Q: What does DFT-PBEsol give for hexagonal Pt<sub>7</sub>Pd<sub>2</sub> (P-62m) (remark: without LO-TO splitting)?
A: The highest zone-center phonon frequency is 202 cm⁻¹.

Task: estimate the PET-OMAD-S (machine-learned potential) result for cubic La<sub>3</sub>Cu<sub>3</sub>Bi<sub>4</sub> (I-43d) (uniaxially strained by +2% along [110], zero transverse strain).
Answer: energy relative to the unstrained cell 3.054 meV/atom and uniaxial stress, positive in tension 1.940 GPa

Q: What does PBEsol+DMFT give for hexagonal RuAl<sub>3</sub> (P6<sub>3</sub>/mmc)?
A: The largest lasting moment of a d shell in the paramagnet is 0.026 μB, the largest instantaneous moment of a d shell is 1.356 μB and the mass enhancement of the quasiparticles is 1.053.

Task: estimate the PET-OMat-S (machine-learned potential) result for hexagonal CoCuAl<sub>6</sub> (P-6m2).
Answer: elastic constant C11 132.4 GPa, elastic constant C12 142.0 GPa, elastic constant C13 53.44 GPa, elastic constant C33 184.2 GPa and elastic constant C44 25.51 GPa

Q: What does DFT-HSE06 give for KTlInF7 (Imma) (Imm2 order with 0% unlike pairs)?
A: The formation energy is -2.42 eV per atom.

Q: What does rVV10 give for trigonal Mo<sub>2</sub>Ti<sub>2</sub>S<sub>3</sub>Te<sub>5</sub> (P3m1)?
A: The formation energy is -0.59 eV per atom.

Task: estimate the r2SCAN+D3(BJ) result for As2S2Se (R3m).
Answer: volume 21.0 Å³ per atom

Task: estimate the vdW-DF3-opt1 result for monoclinic Mg<sub>2</sub>Cd<sub>2</sub>HgTe<sub>5</sub> (Cm).
Answer: calculated smallest direct gap 0.841 eV

Task: estimate the DFT-r2SCAN result for monoclinic Ti<sub>4</sub>Ge<sub>2</sub>SnPb (P2/m).
Answer: calculated band gap 0.00 eV

Task: estimate the PET-OMat-S (machine-learned potential) result for orthorhombic TiWMoCo (Imm2).
Answer: shear modulus (Hill average) 67.15 GPa, Young's modulus (Hill average) 181.4 GPa, Poisson's ratio (Hill average) 0.351, longitudinal speed of sound in a polycrystal 5.186 km/s, transverse speed of sound in a polycrystal 2.486 km/s and elastic Debye temperature 339.2 K

Task: estimate the r2SCAN-L result for Ga2Ge2Te7 (C2/m) (on the lattice of Sc2Ge2Te7).
Answer: density of states within about 0.4 eV of the Fermi level 0.566 states/eV per atom

Q: What does DFT-PBEsol give for monoclinic Zn<sub>6</sub>SSe<sub>2</sub>Te<sub>3</sub> (Pm) ((001) plane strained biaxially by +1.5%)?
A: The volume is 25.0 Å³ per atom.

Task: estimate the r2SCAN+rVV10 result for orthorhombic CsMg<sub>3</sub>ZnPAs<sub>2</sub> (Pmm2) ((010) plane strained biaxially by -1.5%).
Answer: mean electron effective mass 0.33 electron masses

Q: What does DFT-r2SCAN give for orthorhombic In<sub>4</sub>HgTe<sub>3</sub> (Pmmm)?
A: The volume is 30.2 Å³ per atom.

Q: What does DD-r2SCANH+SOC give for Mg2Zn3S2Se3 (Imm2) (-1% biaxial strain in the (010) plane)?
A: The calculated band gap is 3.58 eV.

Task: estimate the PBEsol+D3(BJ) result for orthorhombic BeHg<sub>3</sub>SeTe<sub>3</sub> (Amm2) (3 GPa).
Answer: reflectance at 589 nm 38.46 %, refractive index at 589 nm 3.611, extinction coefficient at 589 nm 1.487, refractive index at 193 nm 1.506 and extinction coefficient at 193 nm 2.235

Task: estimate the GAM result for tetragonal PtMn<sub>8</sub> (I4/mmm).
Answer: density of states within about 0.2 eV of the Fermi level 1.360 states/eV per atom

Q: What does DFT-r2SCAN give for tetragonal Hf<sub>2</sub>CrAg (P4/mmm)?
A: The volume is 17.9 Å³ per atom.

Q: What does DFT-PBEsol give for LuCuO3 (Pm-3m) (on the lattice of LaCuO3)?
A: The density of states within about 0.2 eV of the Fermi level is 0.217 states/eV per atom, the shear modulus (Hill average) is 64.41 GPa, the Young's modulus (Hill average) is 167.6 GPa, the elastic constant C11 is 267.7 GPa, the elastic constant C12 is 76.49 GPa and the elastic constant C44 is 49.20 GPa.

Task: estimate the SCAN result for cubic MgZr<sub>3</sub>C (Pm-3m).
Answer: volume 19.3 Å³ per atom

Task: estimate the DFT-r2SCAN result for rhombohedral In<sub>4</sub>Ga<sub>3</sub>N<sub>6</sub>Sb (R3m).
Answer: volume 16.3 Å³ per atom

Q: What does DFT-HSE06 give for cubic Li<sub>3</sub>Ge (Fm-3m) (remark: doubtful: it includes the strain energy of another functional's geometry)?
A: The formation energy is -0.32 eV per atom.

Q: What does DFT-HSE06 give for orthorhombic Nb<sub>5</sub>Sn (Cmmm) (remark: without LO-TO splitting)?
A: The highest zone-center phonon frequency is 250 cm⁻¹.

Task: estimate the AM05 result for Ba2ZnWO6 (Fm-3m).
Answer: volume 13.3 Å³ per atom
In the lab, it shows a volume of 13.37 Å³/atom (diffraction).

Task: estimate the DFT-PBEsol result for rhombohedral Na<sub>3</sub>Ag<sub>3</sub>Bi<sub>2</sub> (R-3m).
Answer: volume 25.7 Å³ per atom

Q: What does HISS give for orthorhombic U<sub>3</sub>O<sub>8</sub> (Cmmm) ((010) plane strained biaxially by +2.25%)?
A: The largest spin moment on one atom is 0.858 μB.

Q: What does PET-OMAD-S (machine-learned potential) give for orthorhombic HfTa<sub>3</sub>CN<sub>2</sub> (Imm2) (remark: without LO-TO splitting)?
A: The highest zone-center phonon frequency is 697 cm⁻¹.

Task: estimate the DFT-HSE06 result for monoclinic Ca<sub>2</sub>Ag<sub>2</sub>AlSn<sub>3</sub> (Cm) (0.5 GPa).
Answer: density of states within about 0.2 eV of the Fermi level 0.327 states/eV per atom

Q: What does DFT-r2SCAN give for rhombohedral IrCu<sub>5</sub> (R32) ((10-10) plane strained biaxially by -2.25%)?
A: The lattice constant c is 12.38 Å, the density is 11.89 g/cm³, the mean distance to the nearest neighbour is 2.527 Å, the shortest distance from Ir to its first shell of neighbours is 2.541 Å, the longest distance from Ir to its first shell of neighbours is 2.622 Å and the strain normal to the (10-10) plane is 2.886 %.

Task: estimate the DFT-PBEsol result for tetragonal WRuNi<sub>2</sub> (I4/mmm).
Answer: volume 12.4 Å³ per atom

Q: What does PBEsol+DMFT give for trigonal TiMnTe<sub>4</sub> (P-3m1) (under biaxial strain of +3% in the (0001) plane, other dimensions fixed)?
A: The largest lasting moment of a d shell in the paramagnet is 3.089 μB and the largest instantaneous moment of a d shell is 3.321 μB.

Task: estimate the HSE06+D3 result for monoclinic C<sub>7</sub>H<sub>8</sub>S (P2<sub>1</sub>) (2 GPa).
Answer: volume 9.1 Å³ per atom